Computed values

As measured, unstrained SiC (3C, F-43m) has a smallest direct gap of 6.0 eV (298 K). GGA-PBEsol predicts that 2H-SiC in #186 (uniaxially strained by -1.5% along [11-20]) has a calculated smallest direct gap of 3.885 eV. GGA-PBEsol predicts that Ni3Co2Fe in #12 has a lattice constant a of 7.893 Å, a lattice constant b of 3.443 Å, a lattice constant c of 4.951 Å, a density of 9.184 g/cm³, a mean distance to the nearest neighbour of 2.428 Å and a β of the conventional cell of 109.9 °. GGA-PBEsol predicts that GaInNAs in #8 has a mean distance from the N site to its 4 nearest neighbours of 2.078 Å. PBE+D3(BJ) predicts that ordered Ga0.25Al0.75BN2 in #25 has a calculated band gap of 2.2 eV. PW91 gives Zr3P2S3 in #189 (uniaxially strained by -1.5% along [0001]) a density of states within about 0.2 eV of the Fermi level of 0.184 states/eV per atom. GW (G₀W₀@LDA) predicts that Mo2S3Se in P3m1 (remark: doubtful) has a calculated smallest direct gap of 1.705 eV. Experiment gives Co3La2 (Cmce) a = 4.853, b = 10.35, c = 7.801 Å (diffraction, on the paper's own axes). GGA-PBEsol predicts that Co3La2 in #64 (-2% biaxial strain parallel to (001)) has a lattice constant a of 4.598 Å, a lattice constant b of 9.925 Å, a lattice constant c of 7.900 Å, a density of 8.375 g/cm³, a mean distance to the nearest neighbour of 2.545 Å and a shortest distance from La to its first shell of neighbours of 2.846 Å. HSE03 gives Cd2SrPAs in #99 a calculated band gap of 1.3 eV. Experimentally, TiC (Fm-3m) has a volume of 10.13 Å³/atom (diffraction). PET-OMAD-S (machine-learned potential) predicts that cubic TiC has a volume of 10 Å³/atom. In the lab, ZnTe (F-43m) shows a formation enthalpy of -117.6 kJ/mol. RPBE predicts that ZnTe in #186 (initially P63mc, polymorph 2) (remark: doubtful: it includes the strain energy of another functional's geometry) has a formation energy of -0.5 eV/atom. TPSS gives CaCu5-type LaNi5 in P6/mmm a magnetic moment of 0.2 μB/atom. GGA-PBE gives In2AsSb in P-4m2 (remark: doubtful) a shear modulus (Hill average) of 21.13 GPa, a Young's modulus (Hill average) of 54.45 GPa, an elastic constant C11 of 74.63 GPa, an elastic constant C12 of 21.24 GPa, an elastic constant C13 of 33.00 GPa and an elastic constant C33 of 62.86 GPa.